How well do first-principles methods describe NdPd3S4 (Pm-3n)?

### Lattice constant a
| source | value | notes |
|---|---|---|
| measured | 6.686 Å | powder |
| DFT (PBEsol) | 6.621 Å | calculated |